First-principles data

At the r²SCAN level, RuIrO4 (space group Pmn21) shows an enthalpy of formation of -1.09 eV/atom.

According to GGA-PBEsol, TaVSi (space group P-62m) has an enthalpy of formation of -0.59 eV/atom.

According to r²SCAN, Ni<sub>2</sub>CuAl (space group Pmmn) has an enthalpy of formation of -0.38 eV/atom. Measurements on Ni2CuAl (alloy, Pm-3m) find a formation enthalpy of -0.4032 eV/atom (high-temperature direct reaction calorimetry).

At the r²SCAN level, Ge5Si4C (space group Imm2) shows an enthalpy of formation of 0.23 eV/atom.

According to GGA-PBEsol, Fe2Co3Pt4 (space group C2/m) has an enthalpy of formation of -0.11 eV/atom.

At the HSE level, NaBrF<sub>6</sub> (space group R-3m) shows an enthalpy of formation of -1.33 eV/atom.

At the GGA-PBEsol level, CdZnSe2 (space group Pmc21) shows an enthalpy of formation of -0.61 eV/atom.

At the GGA-PBEsol level, Ca4Pd4AlCd (space group Pmmm) shows an enthalpy of formation of -0.67 eV/atom.

According to PBEsol+D3, ordered Mg<sub>0.5</sub>Zn<sub>0.5</sub>O (space group Cm) has an enthalpy of formation of -2.16 eV/atom.

At the GGA-PBEsol level, MgCoZn4O6 (space group P3) shows an enthalpy of formation of -1.53 eV/atom.

According to r²SCAN, Cr6InP (space group Pm-3) has an enthalpy of formation of 0.25 eV/atom.

According to PET-OMAD-S (machine-learned potential), Sn<sub>4</sub>CdTe<sub>5</sub> (space group I4) has an enthalpy of formation of -0.29 eV/atom.

At the rev-vdW-DF2 level, orpiment (arsenious sulfide) shows an enthalpy of formation of -0.22 eV/atom. As measured, As2S3 (P21/c) has a formation enthalpy of -91.6 kJ/mol (orpiment, 298.15 K).

At the SCAN+rVV10 level, TiNbSb (space group P4/nmm) shows an enthalpy of formation of -0.39 eV/atom.

At the r²SCAN level, La<sub>2</sub>NiHfO<sub>6</sub> (space group R-3) (remark: not the ground state) shows an enthalpy of formation of -3.24 eV/atom.

At the HSE level, YNbS<sub>4</sub> (space group I4<sub>1</sub>/a) shows an enthalpy of formation of -1.36 eV/atom.

At the r2SCAN+rVV10 level, Sr2In3GaO8 (space group R-3m) shows an enthalpy of formation of -2.24 eV/atom.

At the r²SCAN level, zirconium monotelluride (space group P6<sub>3</sub>mc) shows an enthalpy of formation of -0.46 eV/atom.

According to PET-OMat-S (machine-learned potential), FeIrCuZn (space group F-43m) has an enthalpy of formation of -0.03 eV/atom.

At the HSE level, Ga<sub>3</sub>PAs<sub>2</sub> (space group C2/m) (C2/m order with 50% unlike pairs) (remark: doubtful: it includes the strain energy of another functional's geometry) shows an enthalpy of formation of -0.02 eV/atom.

According to PET-OMat-S (machine-learned potential), TiW<sub>2</sub>AlC<sub>2</sub> (space group P6<sub>3</sub>/mmc) has an enthalpy of formation of -0.41 eV/atom.

According to r²SCAN, ZrNiGe<sub>4</sub> (space group P4/mmm) has an enthalpy of formation of -0.24 eV/atom.

According to MACE-MPA-0 (machine-learned potential), RuPd<sub>4</sub>PtSi<sub>3</sub> (space group Amm2) has an enthalpy of formation of -0.61 eV/atom.

At the r²SCAN level, TaRu<sub>4</sub>Au (space group F-43m) shows an enthalpy of formation of 0.22 eV/atom.